[HSE06] hexagonal BaVSe₃ (P6₃/mmc, No. 194), FM ordering: magnetization M = 0.2 Bohr magnetons per atom
[PBEsol] NiAs-type molybdenum mononitride, biaxially strained by -1.6% in the (11-20) plane: (11-20) out-of-plane strain = 1.349 %
[rev-vdW-DF2] MoSeTe (P63mc), at 2 GPa: volume per atom = 22 Å3/atom
[GW (G0W0@PBE)] monoclinic Sc₂TaNbO₈ (P2, No. 3), shear strain of +6.75% between the [010] and [100] directions: computed E_gap = 5.5 eV
[PBEsol] Ta2Al3C4 (P63/mmc), +2% biaxial strain in the (11-20) plane: D(E) averaged from about 0.4 eV below to about 0.4 eV above EF = 0.148 states/eV per atom, E_strain = 11.28 meV per atom, average in-plane normal stress (+ tensile, − compressive) = 8.086 GPa
[MACE-MPA-0+D3(BJ) (machine-learned potential)] monoclinic As₄S₃Se₃ (Cm, No. 8), biaxially strained by -1.5% in the (100) plane: E_strain = 2.282 meV per atom, average in-plane normal stress (+ tensile, − compressive) = -1.073 GPa
[GFN1-xTB (tight binding)] rhombohedral tungsten disulphide (remark: doubtful: it relaxed to a cell whose proportions differ from the given one's by over 8%): volume per atom = 17 Å3/atom [observed: volume 17.74 Å³/atom (diffraction)]
[WC] orthorhombic Re₃B (Cmcm, No. 63), at 4 GPa: volume per atom = 12 Å3/atom [observed: Re3B (Cmcm) at ambient pressure: volume 12.21 Å³/atom (diffraction)]
[PBEsol] monoclinic Sn₃SiO₈ (P2/m, No. 10), at 10 GPa: directionally averaged hole effective mass (harmonic mean) = 1.597 mₑ
[r²SCAN] trigonal Ga₃AlIn₂N₆ (P31m, No. 157), -1.5% uniaxial deformation along [1-100]: a-axis length = 5.643 angstrom, unit-cell edge length c = 5.345 angstrom, density = 6.134 g/cm³, average nearest-neighbour interatomic distance = 1.944 angstrom, min. Ga–1NN distance = 1.937 angstrom, distance from Ga to its farthest first-shell neighbor = 2.005 angstrom
[PW91] rock-salt PbTe (Fm-3m): E_form = -0.4 eV atom⁻¹ [observed: formation enthalpy -69.1 kJ/mol]
[PBE] monoclinic Ru₂RhCo (P2/m, No. 10), shear strain of +1.12% between the [100] and [010] directions: D(E) averaged from about 0.2 eV below to about 0.2 eV above EF = 1.270 states/eV per atom, average band velocity magnitude at EF = 4.223 10⁵ m/s, E_strain = 0.929 meV per atom, τ_shear = 1.996 GPa
[RPBE] cubic NiCuAl (F-43m, No. 216): volume per atom = 15 Å3/atom
[LDA] ScInN2 (P4/mmm), +2.4% uniaxial strain along [110]: min. optical phonon freq. at Γ (imag. as negative) = 109.2 cm-1
[PBE] tetragonal SnGeTe₂ (P4/mmm, No. 123), biaxially strained by +3% in the (001) plane: E_strain = 18.85 meV per atom, average in-plane normal stress (+ tensile, − compressive) = 3.194 GPa
[MACE-MPA-0 (machine-learned potential)] monoclinic Al₂ScInN₄ (P2/m, No. 10): K0 = 212 GPa
[PBEsol] AgHf2Sb3 (P-4m2) (remark: without LO-TO splitting): highest Γ-point phonon frequency = 177 cm-1
[PBE] monoclinic Sr₂MnGa₃As₄ (P2/m, No. 10): maximum local spin moment = 3.690 Bohr magnetons
[PET-MAD-S 1.6 (machine-learned potential)] InZnBiS4 (I-4), at 0.5 GPa: volume per atom = 26 Å3/atom
[MACE-MPA-0 (machine-learned potential)] trigonal KBa₂Ta₃O₉ (P-3m1, No. 164): G_VRH = 84.46 GPa, Hill-averaged Young's modulus = 216.8 GPa, c11 = 273.5 GPa, c12 = 107.6 GPa, c13 = 119.4 GPa, c33 = 261.4 GPa
[PBEsol] monoclinic Co₃PdGe₄ (Pm, No. 6): D(E) averaged from about 0.2 eV below to about 0.2 eV above EF = 0.444 states/eV per atom
[PBE] SmZnSi (P4/nmm): magnetization M = 2.0 Bohr magnetons per atom
[r²SCAN] B20 NiSi (P213): volume per atom = 11 Å3/atom [observed: NiSi (Pnma): volume 12.09 Å³/atom (diffraction)]
[MACE-MPA-0 (machine-learned potential)] tetragonal BaAu₂Se₄ (I4₁/a, No. 88) (remark: doubtful: it relaxed to a cell whose proportions differ from the given one's by over 8%): volume per atom = 29 Å3/atom